Computed values

We ran SevenNet-l3i5 (machine-learned potential) on CeHf3Si4 (Pm) and found that its mean atomic volume is 18.5 Å³ per atom.
We ran GFN1-xTB (tight binding) on willemite-II Si3N4 (I-43d) (+1.5% uniaxial strain along [111]) and found that its mean atomic volume is 10.5 Å³ per atom. As measured, unstrained Si3N4 (P63/m) has a volume of 10.39 Å³/atom (150 K, diffraction).